Computed values

compound, space group, method, enthalpy of formation [eV atom⁻¹], observed
orthorhombic CsLu7S11, #64, optB88-vdW, -2.16, -
orthorhombic TmFeO3, #62, LDA, -2.81, -
cubic Rb2S, -, r²SCAN, -1.21, "formation enthalpy -362 kJ/mol (298 K, thermochemical tables)"
Na2Te, Fm-3m, optB88-vdW, -1.00, formation enthalpy -351.3 kJ/mol (298 K)
monoclinic Ga2S3, -, r²SCAN-L, -0.78, "formation enthalpy -516 kJ/mol, or -1.07 eV/atom (298 K, thermochemical tables)"
monoclinic Tl2Hg3Se4, #15, HSEsol, -0.33, -
Co2FeGa, Fm-3m, vdW-DF3-opt2, -0.21, "formation enthalpy -103 kJ/mol (give or take 0.027, at 298 K, by direct synthesis calorimetry)"
2H-MoSe2, -, rev-vdW-DF2, -0.68, "formation enthalpy -234.4 kJ/mol (298 K, fluorine combustion calorimetry)"
FeSi-type OsSi, -, revTPSS, -0.45, formation enthalpy -65.2 kJ/mol (298 K)
cubic pyrochlore AgSbO3, -, r²SCAN+D4, -1.19, -
rock-salt EuTe, -, optB88-vdW, -1.76, "formation enthalpy -389.9 kJ/mol, or -2.021 eV/atom"
monoclinic Cs2SnP2Se6, #14, r²SCANh, -0.74, -